Simulation summary

- P42/mnm IrO2(100) on P-421m BaTe3(100): r²SCAN+rVV10 shortest nearest-neighbor distance across the interface 2.10 Å, interface dipole potential 0.917 eV
- Mg₃Ir gate electrode on amorphous HfO₂: r2SCAN (remark: a learned potential made the glass; this method failed a lab check: effective work function on HfO₂) effective work function 3.31 eV
- Eu in contact with Ga₂AsP(001): r2SCAN interfacial energy -2.71 J m⁻²
- film of cubic Cs₂PbCl₆(111) on rhombohedral GeSb₂Te₄(0001): r²SCAN+rVV10 W_sep 0.228 J m⁻², shortest nearest-neighbor distance across the interface 3.74 Å, interface dipole potential 0.758 eV
- amorphous SiO₂/HfO₂ with a mixed-oxide dipole layer (75% Gd, 25% Y): r2SCAN (remark: a learned potential made the glass) shift in threshold voltage -0.462 V, increase in total thickness (Δd) 2.65 Å, excess energy per cation over the crystalline oxide -0.105 eV
- hexagonal AlN(101̄0) deposited on cubic BaS(100): r²SCAN+rVV10 with HSE06 band edges valence band offset (film relative to the substrate) -0.111 eV, conduction band offset (film relative to the substrate) 2.47 eV
- film of cubic ScAl₃(100) on tetragonal HfO₂(001): r²SCAN+rVV10 (remark: this method failed a lab check: work of separation) W_sep 1.41 J m⁻²
- monolayer WSi₂N₄ on a NiSi₂(110) electrode: r²SCAN+rVV10 with HSE06 band edges (remark: this method failed a lab check: a barrier's change between two contacts, against spectra) φBn 1.56 eV, φBp 1.13 eV
- I-42d CuInSe2(101) on P63/mmc Al5C3N(0001): r²SCAN+rVV10 with HSE06 band edges valence band offset (film relative to the substrate) 0.0447 eV, conduction band offset (film relative to the substrate) -1.51 eV
- Pm-3m CsPbBr3(100) on F-43m AlSb(110): r²SCAN+rVV10 W_sep 0.614 J m⁻², shortest nearest-neighbor distance across the interface 2.43 Å, interface dipole potential -0.835 eV
- Os(0001)/rock salt-type TiC(001): r²SCAN+rVV10 W_sep 3.69 J m⁻², work of adhesion (limited to the metal's work of cohesion) 3.69 J m⁻², wetting angle 89.2 degrees, interfacial distance 1.53 Å
- cubic CoSi(111)/trigonal La₂O₂S(0001) interface: r²SCAN+rVV10 with HSE06 band edges (remark: this method failed a lab check: a barrier's change between two metals on one substrate) φBn 1.46 eV, φBp 2.63 eV
- film of trigonal NiTe₂(0001) on rhombohedral CaCO₃(0001): r²SCAN+rVV10 shortest nearest-neighbor distance across the interface 2.84 Å, interface dipole potential 0.123 eV
- P31c Si3N4(10-10) on Pbam Bi2Al4O9(010): r²SCAN+rVV10 W_sep 2.44 J m⁻², shortest nearest-neighbor distance across the interface 1.58 Å, interface dipole potential 0.902 eV
- film of orthorhombic OsP₂(010) on palmierite-type Ba₃V₂O₈(0001): r²SCAN+rVV10 W_sep 0.347 J m⁻², shortest nearest-neighbor distance across the interface 3.28 Å, interface dipole potential 1.02 eV
- hexagonal Mg(101̄0)/zircon-type GdVO₄(110) interface: r²SCAN+rVV10 with HSE06 band edges (remark: this method failed a lab check: a barrier's change between two metals on one substrate; 4f levels left out) φBn 0.358 eV, φBp 4.10 eV
- zinc-blende BeTe(110) deposited on cubic SrTiO₃(110), fit 2: r²SCAN+rVV10 with HSE06 band edges valence band offset (film relative to the substrate) 3.04 eV, conduction band offset (film relative to the substrate) 2.09 eV
- film of hexagonal MnSb(101̄0) on pyrochlore Bi₂Ir₂O₇(110): r²SCAN+rVV10 shortest nearest-neighbor distance across the interface 1.89 Å, contact potential difference 0.128 eV
- film of rhombohedral RbDyO₂(0001) on tetragonal SnO₂(101): r²SCAN+rVV10 W_sep 0.629 J m⁻², shortest nearest-neighbor distance across the interface 2.96 Å, interface dipole potential -4.15 eV
- MoNi gate electrode on amorphous SiO₂: r²SCAN with HSE06 band edges (remark: a learned potential made the glass; doubtful) φBp 5.00 eV
- In0.75Al0.25As/In0.75Ga0.25As on In0.75Ga0.25As(001): HSE06 with spin–orbit coupling conduction band offset (second layer relative to the first layer) -0.310 eV, valence band offset (first layer relative to the second layer) -0.119 eV, calculated energy gap of the first layer 0.853 eV, calculated energy gap of the second layer 0.423 eV
- film of tetragonal BaZrN₂(001) on cubic BaSnO₃(100): r²SCAN+rVV10 W_sep 3.44 J m⁻², shortest nearest-neighbor distance across the interface 2.15 Å, interface dipole potential -2.67 eV
- Pbcn W2C(010) on Pnnm RuAs2(010): r²SCAN+rVV10 shortest nearest-neighbor distance across the interface 2.38 Å, interface dipole potential -0.411 eV
- PbSnO3/BaSn0.25Ti0.75O3 on PbSnO3(001): a dielectric-dependent hybrid with spin–orbit coupling valence band offset (first layer relative to the second layer) 0.578 eV, calculated energy gap of the first layer 3.00 eV, calculated energy gap of the second layer 3.43 eV
- Y₅Ge₃ (P6₃/mcm, No. 193): r2SCAN bulk modulus B0 74 GPa
- Co₃Si (Fm3̄m, No. 225): r2SCAN magnetization M 1.07 μB/atom
- monolayer PtTe₂ on a Sc(0001) electrode: r²SCAN+rVV10 (remark: the sheet didn't stay whole) work of separation without relaxation 2.17 J m⁻², interlayer distance 2.35 Å, WF of the contact 3.72 eV, vacuum level change (sheet-covered minus bare surface) 0.908 eV
- BaCd gate electrode on amorphous Al₂O₃: r2SCAN (remark: a learned potential made the glass; this method failed a lab check: effective work function on HfO₂) effective work function 3.32 eV
- LiSi2N3 (Cmc21): DD-r²SCANH calculated band gap 7.63 eV [expt.: band gap = 6.4 eV (powder)]
- hexagonal CuScO₂(112̄0) deposited on tetragonal CuGaS₂(101): r²SCAN+rVV10 with HSE06 band edges valence band offset (film relative to the substrate) -0.237 eV, conduction band offset (film relative to the substrate) 1.23 eV
- chalcopyrite BeGeAs₂ (110): r²SCAN+rVV10 ionization potential 5.26 eV
- P63/mcm Zr5Al3C(10-10) on I-42d AgAlS2(101): r²SCAN+rVV10 with HSE06 band edges (remark: this method failed a lab check: a barrier's change between two metals on one substrate) φBn 0.984 eV, φBp 2.21 eV